crystal; space group; case; method; remark; result; measured
GeTeO4; P21/m; -; r²SCAN+rVV10; -; atomic volume 14 Å3/atom; -
Sc6Ag5; Immm; -; DFT (r2SCAN); -; formation energy per atom -0.2 eV/atom; -
Sc3Os2IrGe2B; Amm2; -; DFT (r2SCAN); -; "elastic shear modulus 114 GPa; Young's modulus E 283 GPa"; -
YAg2Zn2(AsO4)3; I41/acd; -; DFT (r2SCAN); -; formation energy per atom -1.6 eV/atom; -
cubic Yb4Bi3; I-43d; -; DFT (PBEsol); -; net spin moment 0.0 μB per atom; -
CaTi3O7; C2/c; -; r²SCANh; -; "high-frequency dielectric constant ε∞ 5.21; frequency of the lowest Γ-point optical mode -122 cm⁻¹; max. Gamma-point phonon frequency (incl. LO/TO splitting) 883 cm⁻¹"; -
SnTa2O6; C2/c; -; r²SCAN with the gap of HSE06, with independent particles; -; "extinction coefficient k of the film at 532 nm 0.00; Re(ñ) of the film at 532 nm 2.44"; -
rhombohedral In3Se4; R-3m; -; r²SCAN, from the Fermi surface; -; average plasma frequency (r2SCAN) 3.35 eV; -
tetragonal CdBeS2; I-42d; carriers: holes; a model fitted to full electron-phonon transport (PBEsol, on bands fitted to HSE06's, with spin-orbit coupling); -; maximum p-type power factor (direction-averaged, from a model fitted to full matrix elements) 6.7 μW/(cm K²); -
orthorhombic Rb2CdGe; Cmcm; -; DFT (r2SCAN); -; incompressibility 15 GPa; -
tetragonal NiSc4N4H; I4/mmm; -; r²SCAN, with independent particles; -; "extinction coefficient k of the film at 193 nm 1.47; Re(ñ) of the film at 193 nm 2.46"; -
Bi2Sb2Te; R-3m; (10-11) surface; r²SCAN+rVV10; -; WF 4.1 eV; -
hexagonal HfIrSn(11-22); P-62c; -; DFT (r2SCAN); -; specific surface energy 1.5 J/m^2; -
orthorhombic TlNbSe3; Pnma; -; r²SCAN+rVV10; -; net spin moment 0.0 μB per atom; -
trigonal Ti4Be2C5; P-3m1; -; linear response in r²SCAN; -; electron-phonon interaction constant λ 0.21; -
hexagonal Ca6Ta7N14; P63/m; -; r²SCAN, for the best-conducting or the mean polarisation; above a zero of ε1 at 1.07 eV that is too damped to count; lowest plasmon excitation energy (polarization-averaged or polarized along the best-conducting direction) 14.75 eV; -
trigonal LiCr(SeO3)2(01-11); P3; -; r²SCAN+U; may be polar; specific surface energy 0.7 J/m^2; -
orthorhombic InTaS3; Pnma; -; r²SCAN+rVV10; -; atomic volume 22 Å3/atom; -
hexagonal AlNb3O6; P6322; -; DFT (r2SCAN); -; "density ρ 6.09 g/cm3; E_hull (compound itself excluded from the hull) 62 meV atom⁻¹; energy of cohesion 6.68 eV/atom"; -
CoSbSe; Pca21; -; DFT (r2SCAN); -; computed band-gap energy 0.6 eV; -
BaCaLa2O2F6; P4mm; -; hybrid DFT (HSE06); -; computed minimum direct energy gap 5.93 eV; -
HgAs2; P43212; -; r²SCAN's bands fitted to HSE06's (with spin-orbit coupling); -; electronic band gap used (HSE06 hybrid functional, spin-orbit effects included) 0.91 eV; -
Al2SiO5; Pnnm; -; DFT (r2SCAN); -; "elastic shear modulus 98 GPa; Young's modulus E 243 GPa"; "shear modulus 99.1 GPa (andalusite, single crystal, 298 K, isotropic average); Al2SiO5 (sillimanite, Pnma): Young's modulus 236 GPa (single crystal, isotropic average)"
cubic Cu3WO6; Pa-3; gap: HSE06, wavelength: 193, period: 100, width: 30, height: 150; r²SCAN+U with the gap of HSE06, with independent particles; -; "Re(ñ) of the film at 193 nm 2.39; extinction coefficient k of the film at 193 nm 0.98"; -
orthorhombic CsHgCl3; Pnma; -; DFT (r2SCAN); -; atomic volume 35 Å3/atom; CsHgCl3 (P21/c): volume 31.11 Å³/atom (diffraction)
BaMg2Bi2; Pnma; -; HSE06+D3; -; formation energy per atom -0.7 eV/atom; -
tetragonal Zn3BeS4; I-42m; -; DFT (r2SCAN); -; net spin moment 0.0 μB per atom; -
rhombohedral LiNbO3; R3; -; hybrid DFT (HSE06); -; formation energy per atom -2.6 eV/atom; LiNbO3 (rhombohedral, R3c): formation enthalpy -1342 kJ/mol (powder, 298 K, oxide melt solution calorimetry with thermochemical cycle)
Mg14CdMnO16; P4/mmm; -; r²SCAN+U; -; "density ρ 4.08 g/cm3; E_hull (compound itself excluded from the hull) 38 meV atom⁻¹"; -
K2BiTi2NbO9; Pmm2; -; r²SCAN, at 0 K, by one route; -; spontaneous polarization 85.5 μC cm⁻²; -
orthorhombic Ga5As5H5IBr4; Pmn21; -; r²SCAN+rVV10; -; "density ρ 4.19 g/cm3; E_hull (compound itself excluded from the hull) 20 meV atom⁻¹; energy of cohesion 2.88 eV/atom"; -
orthorhombic BaZnSnS4; Ama2; -; r²SCAN+rVV10; -; incompressibility 39 GPa; -